Task: estimate the r2SCAN+D3 result for rock salt TiC [Fm-3m, cubic].
Answer: bulk modulus K 271 GPa
When it is measured, the bulk modulus is 240 GPa.

Task: estimate the B3LYP result for Ca5B3O9F [Cm, monoclinic].
Answer: calculated minimum direct band gap 6.22 eV

Q: What does r2SCAN0 give for L21 GaMnNi2?
A: The spin magnetic moment of Ni is 1.07 Bohr magnetons and the spin magnetic moment of Mn is 4.08 Bohr magnetons.
Measurements on GaMnNi2 (Fm-3m) find an ordered moment of 0.24 μB (L2_1, for Ni, extrapolated to 0 K, polarised neutron scattering) and an ordered moment of 2.74 μB (L2_1, for Mn, extrapolated to 0 K by fit, polarised neutron scattering).

Q: What does PBE+U give for BaCoF4 [Cmc21]?
A: The static relative permittivity is 13.4.

Q: What does rVV10 give for Pb3BiP3O12 [Cc, monoclinic]?
A: The a is 10.492 angstrom, the unit-cell parameter b is 14.802 angstrom, the unit-cell parameter c is 9.083 angstrom and the beta is 125.17 deg.

Q: What does BEEF-vdW give for MnB4 [P21/c, monoclinic]?
A: The magnetic moment per atom is 0.00 μB per atom.

Q: What does vdW-DF3-opt2 give for AlB2-type ScB2 [P6/mmm, hexagonal]?
A: The ΔE_f is -0.90 eV atom⁻¹.
Experimentally, it has a formation enthalpy of -307 kJ/mol (298 K, solute-solvent drop calorimetry).

Q: What does optB88-vdW give for corundum-type Ti2O3?
A: The P-wave velocity is 8.62 km s⁻¹, the transverse acoustic velocity is 4.41 km s⁻¹ and the T_D is 672 K.
As measured, it has a longitudinal speed of sound of 8.523 km/s (α-Al2O3 type, 300 K, Hill average of single-crystal constants, ultrasonic pulse), a transverse speed of sound of 4.543 km/s (α-Al2O3 type, 296 K, Hill average of single-crystal constants, ultrasonic pulse) and a Debye temperature of 691.7 K (α-Al2O3 type (trigonal), single crystal, 296 K, from elastic constants, from Hill average moduli, ultrasonic pulse).